First-principles data

* AgCu2GaTe4 [Amm2, orthorhombic]: DFT-r2SCAN atomic volume 28 Å³ per atom
* Ta2VO6 [C2/m, monoclinic]: SevenNet-l3i5 (machine-learned potential) atomic volume 13 Å³ per atom [observed: Ta2VO6 (P42/mnm): volume = 11.05 Å³/atom (diffraction)]
* MnFeSi2 [P21]: DFT-PBEsol atomic volume 11 Å³ per atom
* CaMgMo2O8 [P422, tetragonal]: MACE-MPA-0+D3(BJ) (machine-learned potential) atomic volume 12 Å³ per atom
* ordered Hf0.25Ti0.75Br2.5I0.5 [Cm, monoclinic]: rVV10 atomic volume 30 Å³ per atom
* Ti3AlN [R-3m, rhombohedral]: PET-OMat-S (machine-learned potential) atomic volume 14 Å³ per atom
* Ta2MoCN2 [Pm, monoclinic]: PET-OMAD-S (machine-learned potential) atomic volume 11 Å³ per atom
* Ti2Al3Pt3 [Pmmn, orthorhombic]: r2SCAN+D3(BJ) atomic volume 15 Å³ per atom
* Au3TaSeS3 [R3m, rhombohedral]: PET-OMat-S (machine-learned potential) atomic volume 28 Å³ per atom
* Pt2CuZn [R-3m, rhombohedral]: DFT-r2SCAN atomic volume 14 Å³ per atom
* Zr2TiNb2N5 [I4mm, tetragonal]: SevenNet-0 (machine-learned potential) atomic volume 11 Å³ per atom
* L1₂-ordered Pd3Ag: EAM (force field) atomic volume 15 Å³ per atom
* CsAlTe2 [I4/mcm, tetragonal]: DFT-r2SCAN atomic volume 38 Å³ per atom
* Hf3RhCo2 [P4/mmm, tetragonal]: DFT-r2SCAN atomic volume 16 Å³ per atom
* Hf2RuAl3 [P6_3/mmc, hexagonal]: SevenNet-0 (machine-learned potential) atomic volume 17 Å³ per atom
* Ni5Si2 [Cccm, orthorhombic]: DFT-PBEsol atomic volume 11 Å³ per atom
* HfIrCoZn [F-43m, cubic]: PET-OMat-S (machine-learned potential) atomic volume 15 Å³ per atom
* InGa4AlSb6 [Cm, monoclinic]: DFT-HSE06 atomic volume 30 Å³ per atom
* Sr3Zn3SiGe2 [R32, rhombohedral]: DFT-HSE06 atomic volume 25 Å³ per atom
* Ba4SnP [P4/mmm, tetragonal]: DFT-PBEsol atomic volume 41 Å³ per atom
* Pb4GeTe5 [I4, tetragonal]: DFT-r2SCAN atomic volume 34 Å³ per atom
* Zr2Co2Sn [Cmmm, orthorhombic]: DFT (LDA) atomic volume 17 Å³ per atom
* Zr2Ag2InSn3 [Fmmm, orthorhombic]: DFT-HSE06 atomic volume 21 Å³ per atom
* Pd2PTe3 [P-3m1, trigonal]: DFT-PBEsol atomic volume 22 Å³ per atom